{"formula": "Mo2RhNi", "sg": "Pmmn", "xc": "GGA-PBEsol", "mean atomic volume [A^3/atom]": 13.5}
{"formula": "LuScNi2Al4", "sg": "C2/m", "case": "m/n superlattice, m = 2, n = 2", "xc": "r²SCAN", "mean atomic volume [A^3/atom]": 16.3}
{"formula": "HfFeZn2Ag2", "sg": "Imm2", "case": "m/n superlattice, m = 1, n = 1", "xc": "HSE", "mean atomic volume [A^3/atom]": 16.7}
{"formula": "SnGeSeTe", "sg": "R3m", "xc": "MACE-MPA-0 (machine-learned potential)", "mean atomic volume [A^3/atom]": 28.6}
{"formula": "Hg2Mg4S2Te3Se", "sg": "Cm", "xc": "HSE", "mean atomic volume [A^3/atom]": 29.3}
{"formula": "LaCoIn2Bi", "sg": "P4/mmm", "xc": "GGA-PBEsol", "mean atomic volume [A^3/atom]": 24.8}
{"formula": "TiW2Mn", "sg": "P4/nmm", "xc": "MACE-MPA-0 (machine-learned potential)", "mean atomic volume [A^3/atom]": 14.9}
{"formula": "rutile NbO2", "experiment": "NbO2 (I41/a): volume = 11.72 Å³/atom (diffraction)", "xc": "GGA-PBEsol", "mean atomic volume [A^3/atom]": 11.7}
{"formula": "Ta8MnFeP2", "sg": "P422", "case": "m/n superlattice, m = 1, n = 1", "xc": "GGA-PBEsol", "mean atomic volume [A^3/atom]": 15.5}
{"formula": "MgZnSbN3", "sg": "Cm", "case": "1 + 1 superlattice", "xc": "PET-OMat-S (machine-learned potential)", "mean atomic volume [A^3/atom]": 13.7}
{"formula": "BaAuSn", "sg": "Pnma", "xc": "HISS", "mean atomic volume [A^3/atom]": 28.7}
{"formula": "ordered Mo1.5W1.5Si", "sg": "R-3", "case": "m/n superlattice, m = 2, n = 2", "xc": "PET-OMat-S (machine-learned potential)", "mean atomic volume [A^3/atom]": 15.0}
{"formula": "HfSb2", "sg": "P4/nmm", "experiment": "HfSb2 (Pnnm): volume = 24.00 Å³/atom (diffraction)", "xc": "r²SCAN", "mean atomic volume [A^3/atom]": 24.2}
{"formula": "ZnIn2GeAs2P2", "sg": "Fmm2", "case": "1 + 1 superlattice", "xc": "PET-MAD-S 1.6 (machine-learned potential)", "mean atomic volume [A^3/atom]": 24.1}
{"formula": "Cd3MgSe2S2", "sg": "R3m", "case": "m/n superlattice, m = 4, n = 4", "xc": "PET-MAD-S 1.6 (machine-learned potential)", "mean atomic volume [A^3/atom]": 26.4}
{"formula": "CuNi", "sg": "P-6m2", "case": "3 + 3 superlattice", "xc": "SOGGA", "mean atomic volume [A^3/atom]": 10.7}
{"formula": "RuNiAu2", "sg": "P4mm", "xc": "PET-OMat-S (machine-learned potential)", "mean atomic volume [A^3/atom]": 15.1}
{"formula": "CaLaSe2", "sg": "P4/mmm", "xc": "HSE", "mean atomic volume [A^3/atom]": 27.3}
{"formula": "Cu2AlB2", "sg": "Cmmm", "xc": "GGA-PBEsol", "mean atomic volume [A^3/atom]": 10.4}
{"formula": "Hf2Ti3Rh", "sg": "R-3m", "xc": "r²SCAN", "mean atomic volume [A^3/atom]": 17.9}
{"formula": "Sc2Ir4SnGe", "sg": "P4/nmm", "case": "2 + 2 superlattice", "xc": "SevenNet-0 (machine-learned potential)", "mean atomic volume [A^3/atom]": 16.1}
{"formula": "HfMn4Zn", "sg": "F-43m", "xc": "HSE03", "remark": "doubtful: a missing or small moment may come from starting with too little spin, or none", "mean atomic volume [A^3/atom]": 12.7}
{"formula": "ordered Ta2In0.5Ga0.5", "sg": "C2/m", "xc": "PET-OMat-S (machine-learned potential)", "mean atomic volume [A^3/atom]": 18.3}
{"formula": "MnCoPtGa", "sg": "F-43m", "xc": "GGA-PBEsol", "mean atomic volume [A^3/atom]": 13.0}